First-principles data

tetragonal GeSi3 (I-42d, #122) / DFT-r2SCAN / formation energy from the elements: 0.01 eV per atom
rhombohedral Rb3Hf3Ge3TaO16 (R3m, #160) / r2SCANh / computed E_gap: 5.35 eV
hexagonal DyAlB4 (P6/mmm, #191) / DFT-r2SCAN (remark: 4f moments left out) / magnetization M: 0.00 μB/atom
monoclinic Y3HfInAlSi4 (Pm, #6) / DFT-r2SCAN / V/N: 20.0 Å³ per atom
orthorhombic ZrSnO4 (Cmmm, #65) / Boltzmann equation in the hybrid HSE06 / off-diagonal share of the lattice thermal conductivity at 300 K in an HSE06 BTE calculation: 0.99 % / κ_L anisotropy (max/min) at 300 K from the HSE06 phonon BTE: 1.62 / phonon thermal conductivity κ_ph at 300 K in the direction of poorest heat conduction, calculated with HSE06: 24.8 W/(m K) / average phonon linewidth as a percentage of frequency at 300 K from a BTE calculation at the HSE06 level: 1.26 % / average lattice thermal conductivity at 300 K from the Boltzmann transport equation (HSE06): 30.45 W/(m K)
tetragonal Mg2HgAs2(110) surface (I41/acd, #142) / DFT-r2SCAN / surface energy per unit area: 0.54 J/m^2
orthorhombic LuScSbTe (Pmma, #51), spin-orbit: if heavy / the Boltzmann equation for a metal (r2SCAN, scaled by Ziman's formula, with PBEsol's spin-orbit correction) / Ziman resistivity ρ_e-ph at T = 77 K (r²SCAN plus SOC correction, if any): 4.16 micro-ohm cm
orthorhombic Sc5Hf2N7 (Immm, #71) / DFT-PBEsol / bulk modulus B_0: 234 GPa
OsAs2P2 (P21/c) / r2SCAN+rVV10 / magnetization M: 0.00 μB/atom
MgZr2Te3 (R3m) / DFT-r2SCAN / magnetization M: 0.00 μB/atom
trigonal Pb3Se2S (P-3m1, #164) / r2SCAN+rVV10 (remark: without spin-orbit coupling) / computed E_gap: 0.56 eV
orthorhombic ZnGaO(PO4) (Pnnm, #58) / DFT-HSE06 / computed minimum direct band gap: 4.74 eV / computed band gap in the presence of spin-orbit coupling: 4.37 eV
Ti2InN MAX phase / r2SCAN with the coupling to phonons / r2SCAN Sommerfeld coefficient: 7.31 mJ/(mol K²)
orthorhombic Cs2GeO3 (cesium metagermanate) (Cmcm, #63), (100)-oriented surface / DFT-r2SCAN / surface energy per unit area: 0.16 J/m^2
monoclinic TlBi (P21/m, #11) / DFT-r2SCAN / ρ: 10.69 g/cm3 / energy above the convex hull of competing phases: 35 meV/atom / cohesive energy E_c: 2.17 eV per atom / N(E_F): 0.46 per eV per atom
monoclinic BiVO4 (BVO) (P21/c, #14), temperature: 300 / DFT-HSE06 / highest principal lattice thermal conductivity at 300 K from the Peierls–Boltzmann equation with the HSE06 hybrid functional: 1.81 W/(m K) / direction-averaged LTC in the isotopically pure limit at 300 K (phonon BTE at the HSE06 level): 1.35 W/(m K) / four-phonon scattering fraction for heat-carrying phonons at 300 K (BTE, HSE06): 17.5 % / phonon MFP at 50% of cumulative κ_L at 300 K from the HSE06 Boltzmann transport equation: 5.8 nm / phonon thermal conductivity along a at 300 K from the BTE with HSE06 force constants: 1.11 W/(m K) / κ_L along b at 300 K (BTE, HSE06): 1.15 W/(m K) [experimental value: BiVO4 (C2/c): thermal conductivity = 1.74 W/(m K) (polycrystal, 96% dense, 295 K, laser flash diffusivity with DSC heat capacity)]